B3LYP gives hcp Sc (No. 194) a Debye temperature of 400 K. In experiments on it, the Debye temperature is 360 K (low-temperature value).
r2SCAN0 predicts that D88 Zr5Si3 has a Debye temperature of 503 K. Experiment gives Zr5Si3 (P63/mcm) a Debye temperature of 434 K (calorimetric, low-temperature specific heat).
r2SCANh gives half-Heusler TiNiSn (F-43m) a Debye temperature of 425 K. Experimentally, TiNiSn (F-43m) has a Debye temperature of 417 K (calorimetric, low-temperature specific heat).
r2SCAN0 gives type-I clathrate K4Si23 a Debye temperature of 586 K. In the lab, it shows a Debye temperature of 577 K (type-I clathrate).
HSE06+D3 gives B1 NaF a Debye temperature of 514 K. In experiments on NaF (Fm-3m), the Debye temperature is 492 K (cubic, single crystal).
r2SCANh gives cubic AlP a Debye temperature of 572 K. Experiment gives it a Debye temperature of 687 K (300 K).
HSEsol gives B20 FeGe a Debye temperature of 373 K. Measurements on it find a Debye temperature of 390 K (cubic B20, single crystal, calorimetric, low-temperature specific heat).
r2SCAN0 gives cubic VO a Debye temperature of 697 K. In the lab, VO (Fm-3m) shows a Debye temperature of 614 K.
r2SCAN0 predicts that cubic BaSnO3 (Pm-3m) has a Debye temperature of 536 K. Measurements on BaSnO3 (Pm-3m) find a Debye temperature of 522 K (cubic, ceramic, from elastic constants, about 95% dense, ultrasonic pulse-echo).
B3LYP gives PdPb2 (I4/mcm) a Debye temperature of 106 K. When it is measured, the Debye temperature is 152 K (calorimetric, low-temperature specific heat).
DFT-HSE06 gives perovskite SmCrO3 a Debye temperature of 558 K.
r2SCANh gives YGG (Y3Ga5O12) a Debye temperature of 587 K. As measured, Y3Ga5O12 (Ia-3d) has a Debye temperature of 585 K (garnet, from elastic constants).
PBE0 predicts that galena (PbS) (No. 225) has a Debye temperature of 234 K. Measurements on it find a Debye temperature of 227 K (200 K, calorimetric).
DFT-HSE06 gives rock salt ZrC a Debye temperature of 733 K. When it is measured, the Debye temperature is 700 K (from elastic constants, per gram-atom of alloy).
r2SCANh predicts that zinc-blende BP (F-43m) has a Debye temperature of 1109 K. In the lab, it shows a Debye temperature of 985 K.
r2SCANh gives beta-GaS (P63/mmc) a Debye temperature of 250 K. When it is measured, the Debye temperature is 215 K (hexagonal).